Computed values

Crystal; Space group; System; Method; Remark; Result; experimental value
L12 TiAl3; -; -; PET-OMAD-S (machine-learned potential); -; θD from the mean sound velocity 546.7 K; TiAl3 (I4/mmm): Debye temperature 681 K (single crystal, 295 K, from elastic constants, ultrasonic velocities)
InGa2Al2N5; Imm2; -; PBEsol0; -; cell volume per atom 11.4 Å³/atom; -
Cd5Se3Te2; Immm; -; r2SCAN; -; cell volume per atom 25.1 Å³/atom; -
AlZr6Sn; P-6m2; -; PBEsol; without LO-TO splitting; highest-frequency Γ mode without LO–TO splitting 244 cm^-1; -
BaO3; Aea2; at a pressure of 7.5 GPa; r²SCAN+D3(BJ); -; "lowest zone-centre optic mode frequency (negative when imaginary) -61.88 cm^-1; one-third of the trace of the high-frequency dielectric tensor 3.185; directionally averaged long-wavelength refractive index 1.785"; -
BaTa2O6; P4/mmm; lattice parameters set to SrTa2O6 values; SOGGA; without LO-TO splitting; highest-frequency Γ mode without LO–TO splitting 937 cm^-1; -
Si2Se3S; C2; -; PBEsol; -; "hole effective mass (harmonic mean over directions) 0.889 m_0; Hill shear modulus 16.21 GPa; polycrystalline Young's modulus (Hill) 39.56 GPa; largest normal-mode wavenumber at the simulation cell's Brillouin-zone center 498.4 cm^-1; ΔH_mix relative to SiS2 (I-42d) and SiSe2 (I-42d) 4.594 meV/atom; Poisson's ratio (Voigt–Reuss–Hill average) 0.220"; -
BaCaIr2Ge6; Amm2; at a pressure of 6 GPa; MACE-MPA-0 (machine-learned potential); without LO-TO splitting; highest-frequency Γ mode without LO–TO splitting 259 cm^-1; -